InGa3Al2N6 in Cm, +1% biaxial strain in the (001) plane; r2SCAN meta-GGA (remark: doubtful); hole mass (harmonic mean over directions) 0.647 m_e
cubic perovskite O3PbSn; GGA-PBE; computed smallest direct gap 1.951 eV [observed: O3PbSn (Fd-3m): band gap = 2.8 eV (powder, UV-vis diffuse reflectance)]
trigonal ordered ZnSe0.5Te0.5 in P3m1; GW (G₀W₀@LDA); computed band gap 1.2 eV [observed: ZnSe0.5Te0.5 (alloy, F-43m): band gap = 2.12 eV]
trigonal GeSi2 in P3m1, under uniaxial strain of +2% in the [0001] direction; DFT-LDA; volume 21 Å³ per atom
rock salt CTa in Fm-3m; AM05; density of states within about 0.2 eV of the Fermi level 0.302 states/eV per atom; mean Fermi velocity 9.975 10⁵ m/s; shear modulus (Hill average) 231.3 GPa; Young's modulus (Hill average) 569.1 GPa; elastic constant C11 784.1 GPa; elastic constant C12 135.6 GPa [observed: shear modulus = 220 GPa (B1, 300 K), Young's modulus = 560 GPa, C11 = 595 GPa (B1, single crystal, ultrasonics), C12 = 150 GPa (B1, single crystal, neutron data)]
trigonal Al3As2P in P3m1, under uniaxial strain of -2% in the [11-20] direction; AM05; computed band gap 1.2 eV
LiCaAlF6 in P-31c, +1% biaxial strain in the (0001) plane; PET-OMAD-S (machine-learned potential); energy relative to the unstrained cell 0.764 meV/atom; mean in-plane stress, positive in tension 1.048 GPa
NbMoN2 in Cm, -2% biaxial strain in the (001) plane; GGA-PBEsol; longest distance from Nb to its first shell of neighbours 2.234 Å; strain normal to the (001) plane 1.464 %
LiAsSe2 in R-3m; PET-OMat-S (machine-learned potential); lowest optical phonon at the zone centre (negative if imaginary) -41.19 cm⁻¹
orthorhombic CdO3V in Cmcm, relaxed from Cmc2_1; MACE-MPA-0 (machine-learned potential); volume 17 Å³ per atom [observed: CdO3V (Pnma): volume = 13.39 Å³/atom (diffraction)]
orthorhombic AgMnO4Y in Pbcm; r2SCAN meta-GGA; net magnetic moment 0.4 μB per atom
trigonal N2SiZn in P3m1; PBE+D3(BJ); elastic constant C13 88.01 GPa; elastic constant C33 401.5 GPa; elastic constant C44 72.53 GPa; Poisson's ratio (Hill average) 0.278; longitudinal speed of sound in a polycrystal 7.967 km/s; transverse speed of sound in a polycrystal 4.418 km/s
Ba2ZrTiO6 in P4/mmm, +2% biaxial strain in the (001) plane, other dimensions held; DFT-LDA; computed band gap 2.0 eV [observed: unstrained Ba2ZrTiO6 (alloy, Pm-3m): band gap = 3.3 eV (diffuse reflectance)]
hexagonal AsGeNb2 in P63/mmc; TPSS; density of states within about 0.2 eV of the Fermi level 0.553 states/eV per atom
rhombohedral HfN8Si5 in R-3m, in the unit cell of GeSi5N8; GGA-PBEsol; computed band gap 1.6 eV
LuAu2In in Fm-3m, -1.5% biaxial strain in the (001) plane; GGA-PBEsol; density of states within about 0.2 eV of the Fermi level 0.396 states/eV per atom; mean Fermi velocity 8.857 10⁵ m/s
SrCaSTe in R3m, -1% uniaxial strain along [0001]; GGA-PBE; mean transverse strain 0.290 %
Heusler Ag2LiSn; PBEsol+D3(BJ); density of states within about 0.2 eV of the Fermi level 0.240 states/eV per atom; mean Fermi velocity 11.57 10⁵ m/s
trigonal ordered MoSe1.5Te0.5 in P3m1, -1.6% equibiaxial strain in (0001); PBE+D3(BJ); computed band gap 0.6 eV [observed: MoSe1.5Te0.5 (alloy, P63/mmc): optical gap = 1.42 eV (1 layer, photoluminescence peak)]
orthorhombic ordered AlP0.25As0.75 in Pmm2, (001) in-plane biaxial strain of -2.4%, no out-of-plane cell relaxation; GGA-PBEsol; mean distance to the nearest neighbour 2.381 Å; shortest distance from P to its first shell of neighbours 2.346 Å; longest distance from P to its first shell of neighbours 2.356 Å
cubic BN in F-43m, +2% equibiaxial strain in (001); GGA-PBE; lowest optical phonon at the zone centre (negative if imaginary) 979.4 cm⁻¹; mean electronic relative permittivity 4.645 [observed: unstrained BN (F-43m): electronic permittivity = 4.46]
hexagonal Ba4Br6O in P63mc; GGA-PBE; lattice constant a 10.51 Å; lattice constant c 8.077 Å; density 4.490 g/cm³; mean distance to the nearest neighbour 2.995 Å; shortest distance from O to its first shell of neighbours 2.567 Å; longest distance from O to its first shell of neighbours 2.570 Å [observed: a = 10.301 Å (single crystal, 173 K, single-crystal X-ray diffraction)]
trigonal Mo2S5Se3W2 in P3m1; SCAN (remark: doubtful: it includes the strain energy of another functional's geometry); formation energy -0.8 eV per atom
orthorhombic InLiS2; GGA-PBEsol; computed band gap 2.2 eV [observed: band gap = 3.57 eV (orthorhombic)]